As measured, Mg0.25Zn0.75Te (alloy, F-43m) has a band gap of 2.4 eV (UV-vis-NIR transmittance). HSE06@PBE gives ordered Mg$_{0.25}$Zn$_{0.75}$Te [P3m1, no. 156] a computed band gap of 1.99 eV.